DFT results

ordered W₀.₅Mo₀.₅S₂ [Pm, monoclinic], -1% (001) biaxial strain / GW (G0W0@PBE) / calculated min. direct gap 1.952 eV [experimental value: unstrained W0.5Mo0.5S2 (alloy, 2H, P63/mmc): smallest direct gap 1.94 eV (80 K, reflectance spectroscopy)]
osmium diphosphide [Pnnm, orthorhombic], at the lattice parameters of OsAs₂ / GGA-PBE / calculated min. direct gap 0.841 eV